Compound, Space group, Case, Theory, Result, expt.
RbAg₂Cl₃, -, "(010) thin film, ≈8-Å-thick layer with the outermost Ag substituted by Au, indices in the ordered crystal's lattice basis", DFT (PBEsol), theoretical minimum vertical band gap 0.822 eV, -
SrAu2SiSe4, I222, -, HISS, theoretical minimum vertical band gap 2.295 eV; direction-averaged hole mass m_h (harmonic mean) 0.460 m_0, -
AlNbO4, P2/c, -, TASK, theoretical minimum vertical band gap 4.432 eV, -
AlGeP(112̄0) surface, #156, 3.9 Å thick layer, TM, theoretical minimum vertical band gap 1.222 eV, -
BaCa₂Br₆(112̄0) surface, #162, 14.7 Å thick layer, HSE06 hybrid DFT, theoretical minimum vertical band gap 5.515 eV, -
Ba₂GeO₄(001) surface, #139, 19.4 Å thick layer, r2SCAN meta-GGA, theoretical minimum vertical band gap 2.782 eV, -
AgCuF₆(101̄0) surface, #148, 4.5 Å thick layer, HISS, theoretical minimum vertical band gap 3.039 eV; largest on-site spin moment 0.050 Bohr magnetons, -
K2HgGeSe4, I-42m, "(100) surface, 15.9 Å film", HSE06 hybrid DFT, theoretical minimum vertical band gap 2.643 eV, -
Sr2CdO3, P-3m1, -, sX-LDA, theoretical minimum vertical band gap 3.650 eV, -
CsLiSnCl6, P312, "(11-20) surface, 13.0 Å film", HSE06 hybrid DFT, theoretical minimum vertical band gap 2.996 eV, -
NbS2Br2, C2/m, "sheet, 3 layers", HSE06+D3, theoretical minimum vertical band gap 2.543 eV, -
SrCuBi(112̄0) surface, #187, 4.5 Å thick layer, DFT (PBEsol), theoretical minimum vertical band gap 0.171 eV, -
TiSn3S8, P2/m, "sheet, 1 layer", r2SCAN meta-GGA, theoretical minimum vertical band gap 1.252 eV, -
SrAgTeF(100) surface, #129, 8.6 Å thick layer, HSE06 hybrid DFT, theoretical minimum vertical band gap 1.510 eV, -
InSbS, Cm, "sheet, 1 layer", DFT-LDA, theoretical minimum vertical band gap 1.458 eV, -
Cd₃HgS₂Te₂, #156, -, HSE06 hybrid DFT, theoretical minimum vertical band gap 0.512 eV; direction-averaged hole mass m_h (harmonic mean) 0.209 m_0, -
Rb₂ZrCl₄Br₂(010) surface, #12, 3.6 Å thick layer, r2SCAN+SOC, theoretical minimum vertical band gap 3.720 eV, "bulk Rb2ZrCl4Br2 (alloy, Fm-3m): optical gap = 3.78 eV (optical band gap)"
Ba2CdSb2, Cmc21, "(100) surface, 7.3 Å film", r2SCAN meta-GGA, theoretical minimum vertical band gap 0.703 eV, -
ordered Cs₀.₂Rb₀.₈F(100) surface, #12, 11.6 Å thick layer, r2SCAN meta-GGA, theoretical minimum vertical band gap 4.809 eV, -
CdGeTeO6, P312, -, DFT (PBEsol), theoretical minimum vertical band gap 2.268 eV, -
Bi5SbS3Te6, Cm, "sheet, 1 layer", HISS+SOC, theoretical minimum vertical band gap 0.753 eV, -
Sr₂Rh, -, "(111) thin film, approximately 8 Å thick, with Na on the outermost Sr sites", WC, theoretical minimum vertical band gap 0.538 eV, -
YInSe₂(112̄0) surface, #160, 4.0 Å thick layer, HISS, theoretical minimum vertical band gap 3.066 eV, -
RbBeF₃(001) surface, #19, 18.8 Å thick layer, DFT (PBEsol), theoretical minimum vertical band gap 6.645 eV, -